Computed values

According to DFT (PBEsol), LaYFe2O6 in P-3m1 (remark: not the ground state) has a density of states N(E) averaged over approximately EF ± 0.2 eV of 0.485 states/eV per atom, a spin polarisation near the Fermi level of 12.57 % and a largest local magnetic moment (spin contribution) of 2.998 Bohr magnetons.

At the DFT (PBEsol) level, MnZnAl4Te8 (manganese zinc aluminum telluride) in C2, no. 5 ((001) plane strained biaxially by +0.5%) shows a unit-cell parameter a of 13.53 angstrom, a lattice parameter b of 5.920 angstrom, a unit-cell parameter c of 11.72 angstrom, a mass per unit volume of 4.910 g cm⁻³, a mean nearest-neighbour distance of 2.643 angstrom and a shortest center-to-vertex distance in the Mn coordination polyhedron of 2.676 angstrom.

At the DFT (PBE) level, a nanosheet of GeSe2 shows a work function of 5.67 eV.

According to PBE0, SnS2 (tin sulfide) in I-42d, no. 122 has a theoretical bandgap energy of 3.35 eV. Experiment gives SnS2 (hexagonal, P-3m1) a band gap of 2.3 eV.

At the DFT (PBE) level, YAlO3 (yttrium aluminum oxide) in R-3c, no. 167 (+1.5% uniaxial strain parallel to [0001]) shows a theoretical bandgap energy of 5.17 eV.

According to GLLB-SC, ZrSi7C8 in P3m1, no. 156 has an average electron effective mass of 0.45 m_e.

At the DFT (r2SCAN) level, intermetallic CoFe in P4/nmm, no. 129 shows a density of states N(E) averaged over approximately EF ± 0.2 eV of 0.653 states/eV per atom, an average Fermi velocity of 4.382 10⁵ m/s, a spin polarisation near the Fermi level of -61.18 % and a largest local magnetic moment (spin contribution) of 2.788 Bohr magnetons. As measured, CoFe (ordered CsCl type, Pm-3m) has an ordered moment of 3.05 μB (for Fe, approximate).

At the PBEsol+D3(BJ)-ATM level, LiOH in P4/nmm, no. 129 (-1.6% uniaxial strain parallel to [110]) shows an elastic strain energy of 0.531 meV per atom and a uniaxial tensile stress (negative in compression) of -1.294 GPa.

According to GFN1-xTB (tight binding), osbornite (TiN) (-1% uniaxial strain parallel to [110]) has an elastic strain energy of 0.722 meV per atom and a uniaxial tensile stress (negative in compression) of -2.759 GPa.

According to DFT (PBEsol), ordered Ge0.125Si0.875C in R3m, no. 160 has a theoretical Eg (direct) of 2.703 eV.

According to MACE-MPA-0 (machine-learned potential), gamma-HMnO2 (8 GPa) has a volume per atom of 8.3 Å³/atom. Measurements on HMnO2 (P21/c) at ambient pressure find a volume of 8.45 Å³/atom (diffraction).

According to DFT (PBEsol), a nanosheet of In2GaSe3 (indium gallium selenide) (+0.5% uniaxial strain along the shortest lattice vector) has an elastic strain energy of 0.123 meV per atom and a uniaxial stress (tension positive) of 0.276 N/m.

According to DFT-LDA, intermetallic AgCuIn in P3m1, no. 156 has a volume per atom of 16.6 Å³/atom.

At the DFT (r2SCAN) level, SnS2O6 in Pa-3 (on the lattice of SnSe2O6) shows a theoretical Eg (direct) of 2.389 eV.

At the PET-OMat-S (machine-learned potential) level, intermetallic W2Ni3Co3 in Amm2, no. 38 shows an arithmetic mean of the Voigt and Reuss shear moduli of 115.0 GPa, a Young's modulus (Voigt–Reuss–Hill average) of 300.1 GPa, a VRH Poisson's ratio of 0.304, a longitudinal wave speed cL in a polycrystal of 5.656 km s⁻¹, a transverse sound velocity vt of the polycrystalline aggregate of 2.999 km s⁻¹ and a θD from the mean sound velocity of 439.6 K.

According to PET-MAD-S 1.6 (machine-learned potential), intermetallic YPt2InBi in P4/nmm, no. 129 (remark: doubtful: it relaxed to a cell whose proportions differ from the given one's by over 8%) has a formation enthalpy of -0.64 eV atom⁻¹.

At the DFT-LDA level, SnZnO2 in P4mm shows a formation enthalpy of -1.25 eV atom⁻¹.

At the DFT (r2SCAN) level, intermetallic La2Ni8InGa in P-6m2, no. 187 shows a theoretical bandgap energy of 0.00 eV.

At the DFT (PBEsol) level, ordered Hf0.5Zr0.5O2 in P-4m2, no. 115 shows a theoretical bandgap energy of 4.21 eV.

At the DFT (PBE) level, YGaN2 in P3m1 shows an average electron effective mass of 0.13 m_e.

According to PET-OMat-S (machine-learned potential), periclase (MgO) has a bulk elastic modulus of 153 GPa. In experiments on MgO (Fm-3m), the bulk modulus is 161.6 GPa (rocksalt, single crystal, ultrasonic resonance).

According to DFT-LDA, CoNiGe4 in R-3m has a mass per unit volume of 7.828 g cm⁻³, a mean nearest-neighbour distance of 2.397 angstrom, a unit-cell parameter a of 3.940 angstrom, a unit-cell parameter c of 19.32 angstrom and an average Ge-site bond length (first coordination sphere) of 2.566 angstrom.

According to MACE-MPA-0 (machine-learned potential), Cu2CaSnSe4 (copper calcium tin selenide) in I-42m, no. 121 has a bulk elastic modulus of 47 GPa.

According to DFT (PBEsol), InGa3Al2P6 in P-4m2 has a transverse sound velocity vt of the polycrystalline aggregate of 3.524 km s⁻¹ and a θD from the mean sound velocity of 422.5 K.